First-principles data

r²SCAN run on Li2ZnSiS4 (space group Pc) finished: formation energy = -1.2 eV/atom
r²SCAN run on CsRuSe2 (cesium ruthenium selenide) (space group C2/c, monoclinic) finished: largest atomic moment = 1.15 μB, magnetisation = 0.00 T, lead of parallel spins over the best other order = -52 meV per magnetic atom
r²SCAN run on Ba3Sc2F12 (barium scandium fluoride) (space group Immm, orthorhombic) finished: formation energy = -4.2 eV/atom
r2SCAN+rVV10 run on Ni3CuBe2 intermetallic (space group P4/mmm, tetragonal) finished: net magnetic moment = 0.0 μB/atom
r²SCAN run on rutile GeO2 (space group P4_2/mnm, tetragonal) finished: static dielectric constant = 13; vs measured: static permittivity 14.5 (single crystal, in the basal plane, infrared reflectance)
r2SCAN+rVV10 run on CeSiBO5 (space group P3_1, trigonal) finished: formation energy = -3.3 eV/atom
r²SCAN run on MgHf4N5 (magnesium hafnium nitride) (space group I4/m, tetragonal), (100) face finished: surface energy = 2.0 J/m2
r2SCAN+U+rVV10 run on monoclinic Gd2MoO6 finished: shear modulus = 57 GPa, Young's modulus = 148 GPa
r2SCAN+rVV10 run on HfH2S (space group P-3m1) finished: bulk modulus = 59 GPa
r2SCAN+rVV10 run on InGe2SbTe5 (space group P3m1, trigonal) finished: plasma frequency along a = 1.63 eV, plasma frequency along b = 1.63 eV, plasma frequency along c = 1.48 eV, highest plasma frequency of any direction = 1.63 eV
r2SCAN+rVV10 run on AgZn2GaSe4 (silver zinc gallium selenide) (space group Cm, monoclinic) finished: density = 5.51 g/cm³, energy above competing phases = 50 meV/atom, cohesive energy = 3.17 eV/atom
r2SCAN+rVV10 run on TlPb2Se3 (thallium lead selenide) (space group P-3m1, trigonal) finished: formation energy = -0.5 eV/atom